Computed values

tetragonal Ni2RhFe (P4/mmm, tetragonal) was studied in DFT-PBEsol, where its V/N equals 11.6 Å3/atom.
SnMo3S2Se4Te2 (P3m1) was studied in rev-vdW-DF2, where its V/N equals 21.9 Å3/atom.
In3GaNAs3 (R3m) was studied in DFT-r2SCAN, where its V/N equals 24.2 Å3/atom.
Ru2BiO6 (P-31m) was studied in SevenNet-0 (machine-learned potential), where its V/N equals 12.9 Å3/atom.
Ruddlesden-Popper Sr2SnO4 (I4/mmm) (at 3 GPa) was studied in LAK, where its V/N equals 14.8 Å3/atom.
monoclinic NbTaN2 (Pc, monoclinic) was studied in PET-MAD-S 1.6 (machine-learned potential), where its V/N equals 10.8 Å3/atom.
hexagonal Mg5Sr (P6/mmm, hexagonal) was studied in HSE12s, where its V/N equals 28.2 Å3/atom.
tetragonal Bi2NiRuTi2 (I-42d, tetragonal) was studied in PET-MAD-S 1.6 (machine-learned potential), where its V/N equals 19.2 Å3/atom.
tetragonal TaHfO4 (P4/nmm, tetragonal) was studied in DFT-PBEsol, where its V/N equals 10.3 Å3/atom.
tetragonal PtLaPO (P4/nmm, tetragonal) was studied in AM05, where its V/N equals 17.6 Å3/atom.
orthorhombic lithium tantalate (Cmmm, orthorhombic) was studied in DFT-HSE06, where its V/N equals 12.8 Å3/atom. When LiTaO3 (R3c) is measured, the volume is 10.56 Å³/atom (diffraction).
orthorhombic ZrCu2Cs2Te4 (C222, orthorhombic) (-0.75% biaxial strain in the (001) plane) was studied in DFT-HSE06, where its V/N equals 34.2 Å3/atom.
Ba2GaO3Br (P4/nmm) (at 3 GPa) was studied in DFT-PBEsol, where its V/N equals 17.4 Å3/atom.
CdSc2Zr (P4/mmm) (+1.5% biaxial strain in the (001) plane) was studied in DFT-r2SCAN, where its V/N equals 23.2 Å3/atom.
tetragonal Al5CoMn4 (P4/mmm, tetragonal) (+0.5% biaxial strain in the (001) plane) was studied in PET-OMat-S (machine-learned potential), where its V/N equals 13.0 Å3/atom.
tetragonal HfSrBaS4 (I4mm, tetragonal) was studied in SevenNet-0 (machine-learned potential), where its V/N equals 27.1 Å3/atom.